1. calcium ferrite-type CaAl$_{2}$O$_{4}$ (space group Pnma, orthorhombic), +3% biaxial strain parallel to (001): rigid-ion Morse (force field) V/N 9.7 Å³ per atom [observed: unstrained CaAl2O4 (P21/c): volume = 12.76 Å³/atom (diffraction)]
2. uranium zinc germanide UZn2Ge2 (space group #139): DFT-PBEsol V/N 17.5 Å³ per atom
3. Mg$_{2}$Al$_{2}$S$_{3}$Te$_{2}$ (space group P$\bar{3}$m1, trigonal): MACE-MPA-0+D3(BJ) (machine-learned potential) V/N 23.8 Å³ per atom
4. HgTe (space group F-43m): DFT-r2SCAN V/N 35.6 Å³ per atom [observed: volume = 34.01 Å³/atom (diffraction)]